tetragonal yttrium dicarbide, -1% [001] uniaxial strain by r2SCAN meta-GGA → density of states within about 0.2 eV of the Fermi energy 0.241 states/eV per atom, average Fermi velocity 9.725 10⁵ m/s, directionally averaged bare plasma frequency 7.007 eV, basal-plane Drude plasma energy ħω_p 6.426 eV, c-axis Drude plasma frequency 8.043 eV, ρ × λ (directional average) 10.62 10⁻¹⁶ Ω m²
D022 tantalum trialuminide (space group I4/mmm) by r2SCAN meta-GGA → single-crystal elastic constant C33 301.9 GPa, single-crystal elastic constant C44 117.2 GPa, directionally averaged bare plasma frequency 1.903 eV, basal-plane Drude plasma energy ħω_p 1.874 eV, c-axis Drude plasma frequency 1.961 eV, ρ × λ (directional average) 56.27 10⁻¹⁶ Ω m²
AlNiIrTi (space group P4mm) by DFT (PBE) → atomic volume 13.7 Å³/atom
cubic zinc monosulfide by B3LYP → calculated electronic band gap 3.61 eV [expt.: band gap = 3.7 eV (zincblende, 300 K)]
W2VN3 (space group P-6m2) by RPBE → atomic volume 10.0 Å³/atom
ordered ZnTe0.25Se0.75 (space group P-43m) by PET-OMAD-S (machine-learned potential) → G_VRH 26.86 GPa, VRH Young's modulus 69.87 GPa, maximum zone-centre phonon frequency ω_max of the modelled cell 203.0 cm⁻¹, formation energy referenced to the F-43m phases of ZnSe and ZnTe 17.40 meV/atom, polycrystalline Poisson's ratio ν (Hill average) 0.300, v_L (polycrystal) 4.148 km/s
AlBAs2 (space group P-4m2) by DFT (PBEsol) → atomic volume 18.0 Å³/atom
Al2NP (space group P-4m2) by DFT-LDA → bulk modulus B_0 130 GPa
zinc-blende ZnTe, -2.4% biaxial strain parallel to (001) by DFT (PBEsol) → electron effective mass 0.09 mₑ [expt.: unstrained ZnTe (F-43m): electron mass = 0.13 m_e]
WTiC2 (space group Pmm2) by PET-MAD-S 1.6 (machine-learned potential) → G_VRH 171.6 GPa, VRH Young's modulus 426.1 GPa, polycrystalline Poisson's ratio ν (Hill average) 0.241, v_L (polycrystal) 7.068 km/s, polycrystalline transverse sound velocity 4.128 km/s, θ_D from the mean sound velocity 621.6 K
TiMoN2 (space group P63/mmc) by PET-OMat-S (machine-learned potential) → atomic volume 9.9 Å³/atom
K4ClF3 (space group Pm-3m) by DFT (PBEsol) → enthalpy of formation -2.45 eV atom⁻¹